First-principles data

At the r2SCAN+U level, Np2NaF9 in Pnma shows a theoretical lowest direct bandgap of 2.24 eV and a theoretical band gap in the presence of spin-orbit coupling of 2.07 eV.
According to HSE06 hybrid DFT, CeLiRbCl6 in P-31c has a theoretical Eg of 3.3 eV.
At the r2SCAN meta-GGA level, Pd6FeW in P4/mmm shows a largest sphere-integrated spin magnetic moment of 3.48 μB.
According to r2SCAN+U, FeKRb2OF5 in I4mm has an E_hull of 80 meV atom⁻¹ and a density of 3.69 g/cc.
According to r2SCAN meta-GGA, MgTa5C6 in C2/m has an elastic stiffness C44 of 239 GPa, an elastic stiffness C55 of 237 GPa, an elastic stiffness C66 of 223 GPa, an elastic stiffness C15 of -27.7 GPa, an elastic stiffness C25 of 32.4 GPa and an elastic stiffness C35 of -1.5 GPa.
At the r2SCAN meta-GGA level, CuB2S4O16 in P-1 shows an O 2p electron count per atom (filled states) of 4.8 and an occupied O 2p band center relative to the valence band maximum of -3.70 eV.
According to r2SCAN+rVV10, Sc2YTe in Cmcm has a D(EF) with spin-orbit interaction of 0.77 per eV per atom.
According to r2SCAN meta-GGA, Bi4Pd4Zr3 in Pm has a Fermi-level DOS projected onto Zr 4d orbitals (per eV per Zr atom) of 0.58, a Fermi-level DOS projected onto Pd 4d orbitals (per eV per Pd atom) of 0.17, a Fermi-level DOS projected onto Bi 6s orbitals (per eV per Bi atom) of 0.014 and a Fermi-level DOS projected onto Bi 6p orbitals (per eV per Bi atom) of 0.17.
According to r2SCAN meta-GGA, C24H26Cl2N4O12 in P2/c has a r²SCAN bandgap excluding SOC of 2.78 eV.
At the r2SCAN meta-GGA level, Ga2Au2Mg2Y in R-3m shows a K0 of 80 GPa.
According to r2SCAN meta-GGA, RhDySr3O6 in R-3c has a Dy 5d electron count per atom (filled states) of 1.3, an occupied Dy 5d band center relative to the valence band maximum of -3.43 eV, a Rh 4d electron count per atom (filled states) of 7.3, an occupied Rh 4d band center relative to the valence band maximum of -2.39 eV, an O 2p electron count per atom (filled states) of 5.1 and an occupied O 2p band center relative to the valence band maximum of -2.93 eV.
According to r2SCAN+rVV10, C12H12BrP in C2/m has a mean Bader effective charge QB of C of -0.15 e, a mean Bader effective charge QB of H of -0.01 e, a mean Bader effective charge QB of P of 2.69 e and a mean Bader effective charge QB of Br of -0.72 e.
According to r2SCAN meta-GGA, SnIrRhZr in F-43m has a perceptual lightness L* of 71, a CIELAB a* (+ red, − green) of 4, a b* value of -4 and a C* of 6.
At the r2SCAN+rVV10 level, C8H4Cu3IN8 in C2/m shows a V/N of 11 Å³ per atom. Experiment gives it a volume of 11.96 Å³/atom (293 K, diffraction).
At the r2SCAN+rVV10 shifted to the HSE06 gap level, AcTlI in R-3m shows a n(E ⊥ c) at 589 nm of 3.50 and a refractive index nc at 589 nm of 3.74.
At the r2SCAN meta-GGA level, NiYB4 in Pbam shows an Y 4d electron count per atom (filled states) of 2.0, an Y 4d-band center vs. EF (occupied states) of -4.32 eV, a Ni 3d electron count per atom (filled states) of 8.6, a Ni 3d-band center vs. EF (occupied states) of -2.80 eV, a B 2p electron count per atom (filled states) of 2.5 and a B 2p-band center vs. EF (occupied states) of -4.61 eV.